| crystal | symmetry | system | method | remark | result | measured |
|---|---|---|---|---|---|---|
| α-nitrogen | Pa$\bar{3}$, no. 205 | P = 8 GPa | DFT (LDA) | - | computed band gap 5.98 eV | N2 (Pa-3): optical gap = 8.5 eV (film, 6 K, VUV absorption) |
| Lu$_6$Se$_5$ | C2/m, no. 12 | - | hybrid DFT (HSE06) | - | density of states within about 0.4 eV of the Fermi level 0.452 states/eV per atom | - |
| ZrPt$_2$Si$_2$ | I4/mmm, no. 139 | - | DFT (r2SCAN) | - | energy of formation -0.88 eV/atom | - |
| fluorite neptunium dioxide | - | - | DFT (r2SCAN) | - | computed band gap 0.71 eV | NpO2 (Fm-3m): band gap = 2.85 eV (film, 295 K, optical absorption) |
| Fe$_3$Zn | R$\bar{3}$m, no. 166 | - | DFT (PBEsol) | - | net moment 0.88 μB/atom | - |
| Na$_3$RhO$_4$ | I4/mmm, no. 139 | - | AM05 | doubtful: it includes the strain energy of another functional's geometry | energy of formation -1.08 eV/atom | - |
| TaNiAgAl | F$\bar{4}$3m, no. 216 | - | MACE-MPA-0 (machine-learned potential) | - | lowest optical phonon at the zone centre (negative if imaginary) 97.24 cm⁻¹ | - |
| W$_2$MoCo$_3$ | Pmm2, no. 25 | P = 3 GPa | DFT (r2SCAN) | - | lattice constant a 2.663 Å; lattice constant b 3.524 Å; lattice constant c 8.209 Å; density 13.80 g/cm³; mean distance to the nearest neighbour 2.536 Å; shortest distance from Mo to its first shell of neighbours 2.592 Å | - |